Calculated properties

Q: What does GGA-PBE give for Y3ScGaInN6 [Cm]?
A: The V/N is 13.3 Å^3/atom.

Q: What does PET-OMAD-S (machine-learned potential) give for Ga2AlSbAs2 [Cm]?
A: The V/N is 24.6 Å^3/atom.

Q: What does GGA-PBE give for Al3GaP4 [P63mc]?
A: The V/N is 20.9 Å^3/atom.

Task: estimate the GGA-PBEsol result for Ta3Nb2C5 [Immm].
Answer: V/N 11.0 Å^3/atom

Q: What does PET-OMat-S (machine-learned potential) give for Heusler TaRu2Al [Fm-3m]?
A: The V/N is 14.8 Å^3/atom.

In experiments on CaBe2Ge2 (P4/nmm), the volume is 16.03 Å³/atom (diffraction).
Task: estimate the WC result for CaBe2Ge2 [P4/nmm].
Answer: V/N 15.6 Å^3/atom

Q: What does GGA-PBE give for Al2NP [P3m1]?
A: The V/N is 15.3 Å^3/atom.

Q: What does GGA-PBEsol give for SnSiGe2O8 [P-1]?
A: The V/N is 9.7 Å^3/atom.

Q: What does vdW-DF-C09 give for LiSrN [P42/mmc]?
A: The V/N is 17.9 Å^3/atom.

Task: estimate the GGA-PBEsol result for RhCuAl4 [I422].
Answer: V/N 15.0 Å^3/atom

When In2Si2O7 (C2/m) is measured, the volume is 11.89 Å³/atom (300 K, diffraction).
Q: What does SevenNet-l3i5+D3(BJ) (machine-learned potential) give for thortveitite-type indium disilicate?
A: The V/N is 12.2 Å^3/atom.

Task: estimate the GGA-PBE result for Hf4CN3 [Pm-3m].
Answer: V/N 11.9 Å^3/atom

Task: estimate the rev-vdW-DF2 result for Hf2SSe3 [Pm].
Answer: V/N 24.2 Å^3/atom

Experiment gives GaN (P63mc) a volume of 11.52 Å³/atom (diffraction).
Q: What does PET-OMat-S (machine-learned potential) give for gallium(III) nitride [R-3m]?
A: The V/N is 12.3 Å^3/atom.

Q: What does MACE-MPA-0 (machine-learned potential) give for Mg2ZnO3 [P21/m]?
A: The V/N is 9.8 Å^3/atom.

Q: What does PET-OMAD-S (machine-learned potential) give for TiTaRu4Al2 [R-3m]?
A: The V/N is 14.0 Å^3/atom.

Task: estimate the GGA-PBE result for In5GaSb2As4 [Pm].
Answer: V/N 30.8 Å^3/atom

Experimentally, CaCO3 (R-3c) has a volume of 12.23 Å³/atom (298 K, diffraction).
Q: What does GGA-PBE give for calcite calcium carbonate?
A: The V/N is 12.7 Å^3/atom.

Q: What does GGA-PBE give for Ga3Al2P2As3 [R3m]?
A: The V/N is 22.5 Å^3/atom.

Task: estimate the rev-vdW-DF2 result for Sn3S2 [P21/m].
Answer: V/N 26.5 Å^3/atom

Q: What does PBE+D3(BJ) give for Sn3S4Se2 [Cm]?
A: The V/N is 23.6 Å^3/atom.

Q: What does r²SCAN give for MgIn3 [R-3m]?
A: The V/N is 24.3 Å^3/atom.

Task: estimate the PET-OMat-S (machine-learned potential) result for CoPtGeSi [P21].
Answer: V/N 13.8 Å^3/atom

In experiments on Au (Fm-3m), the volume is 16.88 Å³/atom (293 K, diffraction).
Q: What does GGA-PBEsol give for 4H-Au [P63/mmc]?
A: The V/N is 17.0 Å^3/atom.

Task: estimate the GGA-PBE result for Sc2GaAlO6 [R3].
Answer: V/N 10.6 Å^3/atom

Task: estimate the SevenNet-l3i5 (machine-learned potential) result for double perovskite Ba2LiReO6 [Fm-3m].
Answer: V/N 14.0 Å^3/atom

Task: estimate the MACE-MPA-0 (machine-learned potential) result for TaAsO5 [C2/c] (remark: doubtful: it relaxed to a cell whose proportions differ from the given one's by over 8%).
Answer: V/N 14.8 Å^3/atom

Q: What does MACE-MPA-0 (machine-learned potential) give for Al2SnO5 [Cmcm]?
A: The V/N is 11.3 Å^3/atom.

Task: estimate the GGA-PBEsol result for WMoC [P3m1].
Answer: V/N 12.3 Å^3/atom

When Cu3Au (Pm-3m) is measured, the volume is 13.08 Å³/atom (diffraction).
Q: What does EAM (force field) give for L12 Cu3Au?
A: The V/N is 13.0 Å^3/atom.

Task: estimate the PBE+D3(BJ) result for W2S3Se [Cm].
Answer: V/N 18.0 Å^3/atom

Task: estimate the GGA-PBEsol result for MgZnO2 [R-3m].
Answer: V/N 9.5 Å^3/atom